Simulation summary

AgCu9 in P4/mmm, (110) surface, 5.5 Å film | r²SCAN+D3(BJ)-ATM (remark: doubtful: it includes the strain energy of another functional's geometry) | γ_surf: 1.81 J m-2
In₇As₅Sb₂ in Cm, no. 8, point defect Ge_As (site 1 of 5), 1/15 substitution | MACE-MPA-0+D3(BJ) (machine-learned potential) | ΔE_sub: 0.70 eV
2H-AgNiO₂ in P6₃/mmc, no. 194, point defect Mg_Ag, 1/8 substitution | PBEsol+DMFT | largest local d moment surviving at long times in the paramagnet: 1.495 μ_B | largest equal-time local magnetic moment of any d shell: 1.707 μ_B
CuAl2-type Ta₂Ni | DFT-PBEsol | density of electronic states g(E) within roughly 0.2 eV on either side of the Fermi level: 0.988 states/eV per atom
ordered Sc₁.₅Al₁.₅NO₃ in C2/m, no. 12, point defect Sn_Sc (4-fold site), 1/6 substitution | DFT-r2SCAN (remark: doubtful: the moment doesn't fit the electron count, so bands are partly filled on this k-mesh) | total spin moment per cell: 0.875 μ_B | highest spin magnetic moment among all atomic sites: 0.142 μ_B
MgY₃Co₈ in R3m, no. 160 | DFT-PBEsol | lattice constant a: 4.933 angstrom | unit-cell edge length c: 24.26 angstrom
Zr₂Ni₃Sn₂(11-20) surface in R3m, no. 160, 4.3 Å thin film | DFT-r2SCAN | average nearest-neighbor distance ⟨d_NN⟩: 2.525 angstrom | slab thickness between the outermost nuclei: 2.654 angstrom | min. internuclear distance: 2.460 angstrom
CaC2N2S2 in P-1, Pb substituting for Ca, 1 in 6 | HISS | calculated widest gap in the density of states around E_F: 4.632 eV | calculated E_gap (HOMO-LUMO): 4.632 eV
Sr₂CaBN₃ in P4/mmm, no. 123 | GW (G₀W₀@r²SCAN) | calculated min. direct gap: 1.782 eV
AgZn₂MnS₄ in I-42m, no. 121, point defect Al_Zn, 1/8 substitution | DFT-HSE06 | ΔE_sub: -2.11 eV
Ca₃Pd₂Ag in P4/mmm, no. 123 | DFT-HSE06 (remark: doubtful: it includes the strain energy of another functional's geometry) | formation enthalpy: -0.59 eV atom⁻¹
Ir₂Co₃PtAl₂ in Pmmm, no. 47 | DFT-PBEsol | density of electronic states g(E) within roughly 0.4 eV on either side of the Fermi level: 1.183 states/eV per atom | spin polarisation of the electronic states near the Fermi level: -25.46 % | highest spin magnetic moment among all atomic sites: 1.548 μ_B
Zn₂Cu₃NiSe₈ in Imm2, no. 44 | PET-OMat-S (machine-learned potential) | bulk elastic modulus: 75 GPa
La6NiSn2 in Fm-3m | DFT-r2SCAN | formation enthalpy: -0.52 eV atom⁻¹
Si3Ge2Sn in Cm | DFT-HSE06 | volume per atom: 23.1 Å³/atom
Rh₅Sn in Cmmm, no. 65, point defect V_Rh⁰ (site 1 of 3), Rh-rich limit, 36-atom supercell | MACE-MPA-0 (machine-learned potential) | defect formation energy: 0.81 eV
Na3BS3 in C2/c, neutral Na vacancy (site 1 of 2), 28-atom cell, from the pure elements | DFT-HSE06 (remark: doubtful: it includes the strain energy of another functional's geometry) | defect formation energy: 3.29 eV
ordered MoGe₀.₇₅Si₁.₂₅ in P4mm, no. 99, point defect V_Si⁰ (site 5 of 5), 48-site supercell | r²SCAN+D3(BJ)-ATM | density of electronic states g(E) within roughly 0.4 eV on either side of the Fermi level: 0.256 states/eV per atom
NbCuAl(100) surface in I4mm, no. 107, 8.6 Å thin film | DFT-HSE06 | electron work function: 3.76 eV
Ti₅MoCu₂(100) surface in I4/mmm, no. 139, 6.7 Å thin film | DFT-HSE06 (remark: doubtful: it includes the strain energy of another functional's geometry) | γ_surf: 2.04 J m-2
Ti5GeSi2 in Ama2, neutral Si interstitial, 32-atom cell | DFT-PBEsol | density of electronic states g(E) within roughly 0.4 eV on either side of the Fermi level: 0.679 states/eV per atom
TiPd₆Bi in P4/mmm, no. 123, point defect Ti_Bi⁰, 32-site supercell | DFT-r2SCAN | density of electronic states g(E) within roughly 0.4 eV on either side of the Fermi level: 0.438 states/eV per atom
HoPO₄, (110) surface slab, ~10 Å thick, outermost O replaced by Se | DFT-PBEsol (remark: doubtful) | density of electronic states g(E) within roughly 0.2 eV on either side of the Fermi level: 0.671 states/eV per atom
wolframite-type MgWO₄, point defect Si_W, 1/4 substitution | DD-RSH-CAM (remark: doubtful) | calculated widest gap in the density of states around E_F: 4.303 eV; vs measured: undoped MgWO4 (wolframite, monoclinic, P2/c): band gap = 4.06 eV
Ti₄Ta₂CoNi in P4/mmm, no. 123 | vdW-DF2 | density of electronic states g(E) within roughly 0.4 eV on either side of the Fermi level: 1.031 states/eV per atom
ordered Zr₀.₅Ti₀.₅VSi₄ in P1, no. 1, point defect Vac_Si⁰ (next to 6 Si, 2 Ti, 2 V and 2 Zr), 36-site supercell | HISS | density of electronic states g(E) within roughly 0.4 eV on either side of the Fermi level: 0.262 states/eV per atom
Zr₂Pd₉Cu in P4/mmm, no. 123, point defect Hf_Zr, 1/4 substitution | rev-vdW-DF2 | density of electronic states g(E) within roughly 0.4 eV on either side of the Fermi level: 0.638 states/eV per atom
HfNb₂Sb in Cmcm, no. 63 | DFT-PBEsol | bulk elastic modulus: 154 GPa
Sr₂YS₃ in P-3m1, no. 164, point defect Xeᵢ⁰, vs. pure elements, 24 atoms/cell | DFT-HSE06 (remark: doubtful: it includes the strain energy of another functional's geometry) | defect formation energy: 7.81 eV
YB in R-3m, no. 166, point defect Cl_B, 1/14 substitution | DFT-HSE06 | density of electronic states g(E) within roughly 0.4 eV on either side of the Fermi level: 0.464 states/eV per atom
ordered Mg₀.₅Zn₀.₅InSiN₃ in P1, no. 1 | DFT-r2SCAN | formation enthalpy: -0.76 eV atom⁻¹
KGaH₂ in Cmcm, no. 63 | DFT (LDA) | electron band mass: 0.12 m_0